HgS (Pmmn, #59); PBEsol; volume: 27.9 Å3/atom; vs measured: HgS (F-43m): volume 25.05 Å³/atom (diffraction)
VWO5 (Amm2, #38), at the lattice parameters of RuWO5; HSE06; maximum atom-resolved spin moment: 0.894 Bohr magnetons
chalcostibite CuSbS2 (Pnma, #62), at p = 8 GPa; PBEsol (remark: without LO-TO splitting); highest-frequency Γ mode without LO–TO splitting: 397 cm⁻¹; vs measured: CuSbS2 (chalcostibite, Pnma): highest zone-centre phonon 335 cm⁻¹ (film, Raman)
Ga2AlN2As (P3m1, #156), at p = 2 GPa; HSE06; electronic DOS in a window of about ±0.4 eV centered on the Fermi energy: 0.080 states/eV per atom
HfZrPtS6 (P3m1, #156); PET-OMAD-S+D3(BJ) (machine-learned potential); volume: 19.0 Å3/atom
Pd3AlGa2O6 (C2/m, #12); optB88-vdW; formation energy from the elements: -1.70 eV/atom
NaGaO2 (I-42d, #122), -3% isotropic strain within the (100) plane; PBEsol; E_strained − E_unstrained: 9.809 meV/atom; ⟨σ_∥⟩ (tension positive): -4.205 GPa
HfPbO4 (Pmmm, #47); r2SCAN; formation energy from the elements: -2.42 eV/atom
GeGaAsSe (P3m1); PET-OMAD-S+D3(BJ) (machine-learned potential); C44: 23.55 GPa; polycrystalline Poisson's ratio ν (Hill average): 0.230
BaNiBiO6 (P312, #149), at the lattice parameters of BaPtBiO6; HSE06; net magnetic moment μ: 0.11 μB per atom
PdGe (P213); HSE06 (remark: without LO-TO splitting); highest-frequency Γ mode without LO–TO splitting: 172 cm⁻¹
TiNbCN (P4mm, #99); LDA (remark: doubtful: it includes the strain energy of another functional's geometry); formation energy from the elements: -1.30 eV/atom
MgCoSb (F-43m, #216); LDA; C44: 46.84 GPa; polycrystalline Poisson's ratio ν (Hill average): 0.297; isotropic aggregate V_P: 5.160 km/s; transverse elastic wave velocity in the polycrystal: 2.774 km/s; θ_D from the mean sound velocity: 356.2 K
Cu2GeTe3 (P31m, #157); SOGGA; electronic DOS in a window of about ±0.4 eV centered on the Fermi energy: 0.443 states/eV per atom
In6BAs7 (R3m, #160); r2SCAN; volume: 26.5 Å3/atom
MoPt2-type WPt2, +2% isotropic strain within the (001) plane; r2SCAN+D3(BJ)-ATM; electronic DOS in a window of about ±0.2 eV centered on the Fermi energy: 0.542 states/eV per atom; average Fermi velocity: 5.701 10⁵ m/s; E_strained − E_unstrained: 22.43 meV/atom; ⟨σ_∥⟩ (tension positive): 11.47 GPa